DFT results

At the HSE06 level, the Cu₅Ta (1 0 1) surface (P4/mmm, no. 123) (7.8 Å thick layer) shows a near-Fermi-level density of states (DOS, window half-width ≈ 0.2 eV) of 0.339 states/eV per atom.
According to r2SCAN, the GaPt₂SbZr₂ (1 1 0) surface (I4̄2d, no. 122) (6.6 Å thick layer) has a surface energy γ of 1.82 J m⁻².
According to PBEsol+DMFT, a W-on-Mo substitution in Co₄MoPt (F4̄3m, no. 216) (1/4 substitution) has a largest local d moment surviving at long times in the paramagnet of 0.475 Bohr magnetons and a maximum short-time (τ = 0) d-shell moment of 1.794 Bohr magnetons.
According to HISS, the (010) surface of InGaSb2 (Pmc21) (7.7 Å film) has a calculated lowest direct band-gap energy E_dir of 1.356 eV. Measurements on bulk Ga0.5In0.5Sb (alloy, F-43m) find a band gap of 0.34 eV.
At the PBEsol level, a neutral Ir antisite on the Zn site in IrRh₆Zn (P4/mmm, no. 123) (calculated in a cell of 32 atoms) shows a near-Fermi-level density of states (DOS, window half-width ≈ 0.4 eV) of 1.069 states/eV per atom.
According to HSE06+D3, a free-standing 2D crystal of SSeSn (C2/c, no. 15) (2 layers thick) has a calculated band gap of 1.86 eV. In experiments on SSeSn (alloy, P-3m1), the band gap is 1.59 eV (nanostructure, diffuse reflectance).
At the r2SCAN level, Zr4Co3NiSi4 (Pm) shows a mean separation ⟨d⟩ between cobalt and its 4 closest neighbors of 2.369 Å and a mean separation ⟨d⟩ between nickel and its 4 closest neighbors of 2.395 Å.
According to PET-OMat-S (machine-learned potential), the wolframite-type iron(II) molybdate (0 0 1) surface (7.3 Å thick layer) has a surface energy γ of 0.68 J m⁻².
According to SevenNet-0 (machine-learned potential), the Cu₆MnPt₂ (0 0 1) surface (C2/m, no. 12) (11.1 Å thick layer) (remark: not the ground state) has a surface energy γ of 1.21 J m⁻².
At the HSE06 level, a neutral Te interstitial in Y6RhTe2 (P31m) (27-atom cell, from the pure elements) (remark: doubtful: it includes the strain energy of another functional's geometry) shows an E_f of -0.63 eV.
At the PBEsol level, a neutral Fe monovacancy in a sheet of FeO₆Pd₂ (calculated in a cell of 36 atoms) shows a near-Fermi-level density of states (DOS, window half-width ≈ 0.4 eV) of 0.471 states/eV per atom, a spin polarisation near the Fermi level of -75.17 %, a total spin magnetic moment of the cell of 10 Bohr magnetons and a largest on-site spin moment of 1.970 Bohr magnetons.
According to WC, a P-on-O substitution (site 4 of 4) in haradaite (O₇Si₂SrV) (1/28 substitution) (remark: doubtful: it includes the strain energy of another functional's geometry) has an energy of substitution of 6.21 eV.